DFT results

Task: estimate the HISS+SOC result for ordered HgSe0.25Te0.75 (space group I-42m) (on the lattice of Cd4SeTe3).
Answer: theoretical Eg 0.00 eV

Q: What does B1WC give for ordered Mg0.75Cd0.25As2 (space group C222)?
A: The theoretical Eg is 1.59 eV.

Task: estimate the HSE06 result for ordered Na0.5Li0.5AuPbTe2 (space group P2) (remark: without LO-TO splitting).
Answer: highest optical phonon frequency at Γ 199 cm-1

Q: What does WC give for the Y-Ru-Zn compound YRuZn (space group P-6m2)?
A: The density of states N(E) averaged over approximately EF ± 0.2 eV is 0.400 states/eV per atom and the average band velocity magnitude at EF is 5.411 10⁵ m/s.

Q: What does r²SCAN give for the yttrium gold boride YAu3B2 (space group P6/mmm)?
A: The formation enthalpy is 0.14 eV atom⁻¹.

Q: What does r2SCAN+D3(BJ)-ATM give for ordered Cd0.4Zn0.6S0.6Se0.4 (space group Imm2) (+3% biaxial strain in the (010) plane)?
A: The energy relative to the unstrained structure is 14.67 meV/atom and the mean biaxial stress (tension positive) is 3.400 GPa.

Task: estimate the r²SCAN result for 15R-SiC (+0.8% biaxial strain in the (11-20) plane).
Answer: frequency of the lowest Γ-point optical mode (negative values denote imaginary frequencies) 169.4 cm-1

Q: What does HSE06 give for K3ClBr2 (space group P-3m1)?
A: The cell volume per atom is 35.3 A^3/atom.

Q: What does HSE06 give for ordered GaSbTe0.5S1.5Se (space group P1) (remark: without LO-TO splitting)?
A: The highest optical phonon frequency at Γ is 356 cm-1.

Q: What does HSE06 give for the tin cadmium selenide SnCdSe2 (space group P-4m2) (remark: without LO-TO splitting)?
A: The highest optical phonon frequency at Γ is 180 cm-1.

Q: What does AM05 give for Ca3AlO (space group Pm-3m) (+1% uniaxial strain along [110], other dimensions held)?
A: The density of states N(E) averaged over approximately EF ± 0.2 eV is 0.700 states/eV per atom, the energy relative to the unstrained structure is 0.639 meV/atom and the uniaxial stress (tension positive) is 1.048 GPa.

Task: estimate the PET-OMat-S (machine-learned potential) result for the Ta-V-Rh compound TaVRh2 (space group P4/mmm).
Answer: maximum zone-centre vibrational frequency of the computational cell 240.9 cm-1 and enthalpy of mixing ΔH_mix from the P4/mmm end members VRh and TaRh -4.492 meV/atom

Q: What does HSE06 give for the Ru-Al compound RuAl (space group P4/mmm) (remark: doubtful: it includes the strain energy of another functional's geometry)?
A: The formation enthalpy is -0.82 eV atom⁻¹.
In experiments on RuAl (Pm-3m), the formation enthalpy is -124 kJ/mol (give or take 0.017, by direct synthesis calorimetry).

Task: estimate the LDA result for Ba2CN2Cl2 (space group C2/m).
Answer: maximum zone-centre vibrational frequency of the computational cell 2053 cm-1

Q: What does GGA-PBEsol give for the Ag-Al compound Ag4Al (space group C2/m)?
A: The formation enthalpy is -0.08 eV atom⁻¹.

Q: What does GFN1-xTB (tight binding) give for Ag8Al (space group I4/mmm) (+3% biaxial strain in the (110) plane, other dimensions held)?
A: The energy relative to the unstrained structure is 19.18 meV/atom and the mean biaxial stress (tension positive) is 5.061 GPa.

Task: estimate the GGA-PBEsol result for the potassium lanthanum tin oxide KLaSn2O6 (space group Imm2).
Answer: cell volume per atom 13.3 A^3/atom

Q: What does SG4 give for PbSe2 (space group Pnnm)?
A: The cell volume per atom is 30.8 A^3/atom.

Q: What does GGA-PBEsol give for Mg5CdS3Se3 (space group Pmm2)?
A: The average ε∞ is 6.767 and the n∞ (orientational average) is 2.601.

Task: estimate the r²SCAN result for the Mg-Y-Rh compound MgY2Rh2 (space group Immm) (at 1.5 GPa).
Answer: a-axis length 4.195 angstrom, length of lattice vector b 5.928 angstrom, cell parameter along the c axis 8.243 angstrom, calculated density 6.608 g/cm³ and average nearest-neighbor distance 2.755 angstrom

Task: estimate the optB86b-vdW result for cadmoselite (CdSe) (-1% biaxial strain in the (0001) plane).
Answer: energy relative to the unstrained structure 1.587 meV/atom and mean biaxial stress (tension positive) -0.767 GPa

Task: estimate the LDA+SOC result for LiScRhP (space group F-43m).
Answer: reciprocal of the direction-averaged inverse hole effective mass 0.354 m0

Task: estimate the GAM result for Rb3HCl2 (space group P-3m1).
Answer: frequency of the lowest Γ-point optical mode (negative values denote imaginary frequencies) 48.20 cm-1, average ε∞ 2.395, n∞ (orientational average) 1.548 and optical anisotropy Δn (ne − no) -0.001

Q: What does LDA give for KLaO2 (space group P63/mmc)?
A: The theoretical Eg is 3.65 eV.